* Cu3Si (P63/mmc): PBEsol volume per atom 12 Å³ per atom
* half-Heusler BiRhZr: PBEsol+SOC lowest zone-center optical phonon frequency (negative if imaginary) 159.4 cm^-1
* Cu2HfIr (P4/mmm): rSCAN density of states within about 0.2 eV of the Fermi energy 0.710 states/eV per atom, average vF 3.647 10⁵ m/s
* CuGe3NiO8 (Cm), (100)-plane biaxial strain: -1.5%: GW (G0W0 from r2SCAN) calculated Eg 3.7 eV
* IrZr (Cmcm): AM05 (remark: doubtful: it includes the strain energy of another functional's geometry) formation energy from the elements -0.7 eV per atom
* Ag2Cu2Zn (I4/mmm): PET-OMat-S (machine-learned potential) formation energy from the elements 0.0 eV per atom
* ordered PbSe0.5Te0.5 (R-3m), under biaxial strain of +3% in the (0001) plane, other dimensions fixed: HSE06 calculated Eg 1.0 eV [expt.: unstrained PbSe0.5Te0.5 (alloy, Fm-3m): band gap 0.3 eV (300 K, optical gap)]
* Ga3AlAsP3 (Pm): HISS calculated Eg 2.3 eV